{"formula": "AlVSeS3", "sg": "C2/m", "xc": "r2SCAN+rVV10", "remark": "the magnetic order is undecided", "net magnetization [μ_B/atom]": 0.2}
{"formula": "B₃₄O₉S₂₈", "sg": "P1", "xc": "HSE", "computed energy gap [eV]": 3.3}
{"formula": "MgMoF8", "sg": "P-3", "xc": "r2SCAN+rVV10", "volume [Å^3/atom]": 14}
{"formula": "Tl2O(O2)", "sg": "C2/m", "xc": "r²SCAN", "volume [Å^3/atom]": 22, "experiment": "Tl2O(O2) (Ia-3): volume = 14.62 Å³/atom (diffraction)"}
{"formula": "YTa3N6", "sg": "P21/m", "xc": "r²SCAN", "volume [Å^3/atom]": 13}
{"formula": "BaSm₂MnHPO₂F₂", "sg": "R3m", "xc": "HSE", "remark": "4f levels left out", "computed energy gap [eV]": 2.6}
{"formula": "indium(III) selenide (In₂Se₃)", "sg": "Fddd", "xc": "r2SCAN+rVV10", "net magnetization [μ_B/atom]": 0.0}
{"formula": "La2CuTi2O8", "sg": "Pc", "xc": "HSE", "maximum atomic magnetic moment μ_max [Bohr magnetons]": 0.69, "magnetic polarization J [T]": 0.00, "ferromagnetic stabilization energy relative to the lowest competing magnetic order [meV per magnetic atom]": -151}
{"formula": "TaO₂(NO₃)", "sg": "P2₁/c", "xc": "r2SCAN+rVV10", "volume [Å^3/atom]": 11}
{"formula": "(110)-oriented Nb₆NiCu surface", "sg": "Pm-3", "xc": "r²SCAN", "surface energy σ [J/m^2]": 2.5}
{"formula": "MnGa₃O₆", "sg": "Ibca", "xc": "r2SCAN+U", "net magnetization [μ_B/atom]": 0.0}
{"formula": "LiCu₃Ti₂O₆", "sg": "C2/m", "xc": "HSE", "computed energy gap [eV]": 2.5}